First-principles data

We ran WC on a sheet of ZrSnS2Se2 (-1% biaxial strain in its plane) and found that its near-Fermi-level density of states (DOS, window half-width ≈ 0.2 eV) is 0.145 states/eV per atom.

We ran MACE-MPA-0 (machine-learned potential) on ZnIn2N (space group #63) (under uniaxial strain of +3% in the [100] direction, other dimensions fixed) and found that its strain-induced change in total energy is 4.286 meV per atom and its uniaxial stress (tension positive) is 2.466 GPa.

When Ni3S4 (Fd-3m) at ambient pressure is measured, a = 9.48 Å and the density is 4.7 g/cm³. We ran r2SCAN meta-GGA on spinel Ni3S4 (under an applied pressure of 12 GPa) and found that its unit-cell parameter a is 9.144 angstrom, its mass density is 5.287 g cm⁻³, its average nearest-neighbor distance is 2.134 angstrom, its shortest bond length from S to its first coordination sphere is 2.101 angstrom, its longest center-to-vertex distance in the S coordination polyhedron is 2.218 angstrom and its (V − V0)/V0 is -7.544 %.

When Ag8VTi5 (space group #65) is calculated with DFT (PBEsol) (remark: not the ground state), the longest center-to-vertex distance in the Ti coordination polyhedron is 3.276 angstrom.

When Pb2MgHgTe4 (space group Cmmm) is calculated with r2SCAN meta-GGA, the atomic volume is 32 Å^3/atom.

Experiment gives MoN (P63mc) at ambient pressure a volume of 10.01 Å³/atom (diffraction). We ran DFT (PBEsol) on δ-MoN (space group P63mc) (at 10 GPa) and found that its atomic volume is 10 Å^3/atom.

We ran PET-MAD-S 1.6+D3(BJ) (machine-learned potential) on H3CdSBr3 (space group #1) (remark: without LO-TO splitting) and found that its highest phonon wavenumber at q = 0 (without LO–TO splitting) is 2264 cm-1.

When HfPbS3 (space group #148) is calculated with r2SCAN meta-GGA, the theoretical smallest valence-to-conduction band gap at the same k-point is 2.079 eV.

When Zr6PdBi2 (space group P-62m) is calculated with SevenNet-0 (machine-learned potential), the E_form is -0.4 eV/atom.

When NaKPo (space group #129) is calculated with DFT (PBEsol), the conduction-band effective mass is 0.15 m0.

When Ge2TeS3 (space group #5) (under uniaxial strain of -0.5% in the [010] direction) is calculated with revTPSS, the atomic volume is 25 Å^3/atom.

We ran r²SCAN+D3(BJ) on CSe2 (space group #136) and found that its mass density is 3.065 g cm⁻³, its average nearest-neighbor distance is 1.690 angstrom, its unit-cell parameter a is 5.600 angstrom, its cell length c is 5.873 angstrom and its average distance from the Se site to the atoms in its nearest-neighbour shell is 1.690 angstrom.

When SO3 (Pna21) is measured, the volume is 14.34 Å³/atom (diffraction). We ran PET-MAD-S 1.6 (machine-learned potential) on SO3 (space group R-3c) and found that its atomic volume is 8 Å^3/atom.

We ran DFT (PBEsol) on AlGaAs2 (space group #26) and found that its frequency of the lowest Γ-point optical mode (negative values denote imaginary frequencies) is 56.43 cm-1.

We ran HSE06+D3(BJ) on BiTaS4 (space group P2/m) and found that its frequency of the lowest Γ-point optical mode (negative values denote imaginary frequencies) is -90.97 cm-1.

When AlGa4P2As3 (space group #44) (-1.2% (010) biaxial strain) is calculated with r2SCAN meta-GGA, the hole eff. mass (directional harmonic avg.) is 0.213 m0, the median optical transition energy is 4.739 eV, the strain-induced change in total energy is 3.606 meV per atom and the mean in-plane stress σ∥ (positive = tensile) is -2.163 GPa.